DFT results

1. YTiPd6 in Pmm2, on the lattice of YTiAu6: HSE06 hybrid DFT average DOS within approximately ±0.2 eV of the Fermi level 0.384 states/eV per atom
2. GaLuO3 in Cmcm: SevenNet-0 (machine-learned potential) (remark: without LO-TO splitting) maximum zone-center phonon frequency (no LO-TO splitting) 628 cm-1
3. Ca2NiN2 in C2/m, -0.5% uniaxial strain along [010]: PBEsol+DMFT calculated energy gap 0.00 eV
4. Ta2W3 in R-3m: GGA-PBEsol V/N 16.3 Å³/atom
5. Co2B (dicobalt boride) in I4/mcm, no spin: r2SCAN meta-GGA V/N 8.4 Å³/atom [measured: Co2B (I4/mcm): volume 8.85 Å³/atom (diffraction)]
6. Sc2In2Al3N7 in Cm: GGA-PBEsol electron band mass 0.86 m₀
7. LaNiSnSi in Cmcm, +1.8% shear strain between [100] and [010]: SevenNet-0 (machine-learned potential) strain energy Es 0.310 meV/atom, shear stress 0.278 GPa
8. Sr2RuFeO6 in C2/m, -1% uniaxial strain along [100]: HSE06 hybrid DFT (remark: doubtful: a label or description may not fit the structure that was computed) a-axis length 9.601 Å
9. C2H6Cd in P21/c: r2SCAN+D3(BJ) V/N 10.1 Å³/atom
10. Ba2Pd3P3 in Immm: GGA-PBEsol Debye temperature from elastic constants 302.6 K
11. B8AsP3Sb4 in C2: PBE0-1/3 calculated direct band gap 2.703 eV
12. NaOsBr6 in R-3m, at 1 GPa: PET-OMat-S (machine-learned potential) V/N 33.8 Å³/atom
13. CuBC4N4 (copper(I) tetracyanoborate) in P-43m: GGA-PBEsol G_VRH 7.30 GPa, Hill-averaged Young's modulus 21.17 GPa, elastic tensor component C11 77.70 GPa, elastic tensor component C12 68.81 GPa, elastic tensor component C44 10.17 GPa
14. Cu4Si in I4/m: HSE06 hybrid DFT compression modulus 138 GPa
15. CaInAlSe4 in I-4, +2% biaxial strain in the (100) plane: GGA-PBEsol (remark: doubtful) harmonic mean of the directional hole effective masses 1.079 m₀
16. VNi2Ga in P4/mmm: MACE-MPA-0 (machine-learned potential) compression modulus 166 GPa